Computed values

With r2SCAN, we obtain for the (20-21) facet of hexagonal MnPdSi (space group P-62m) (outermost layer half a layer of Pd, subsurface MnSi, pattern: 1 of 2 that end so) a workfunction of 4.59 eV.

With r2SCAN+U, we obtain for the (011) facet of triclinic FeB2O4 (space group P-1) (outermost layer B, subsurface 2 O) a μ_loc (topmost Fe atoms) of 3.45 μB.

Calculations on cubic BN with r2SCAN yield an atomic volume of 5.9 Å³ per atom. In experiments on it, the volume is 5.91 Å³/atom (diffraction).

With HSE06, we obtain for a Nd atom occupying a Mg lattice site in inverse spinel Mg2SnO4 (space group Imma) (site multiplicity 4, Wyckoff letter e, coordinates 0 0.25 0.64) (remark: 4f levels left out) a trap level Et − Ev (+1/0) of 4.41 eV and a trap depth Ec − Et (+1/0) of 0.07 eV.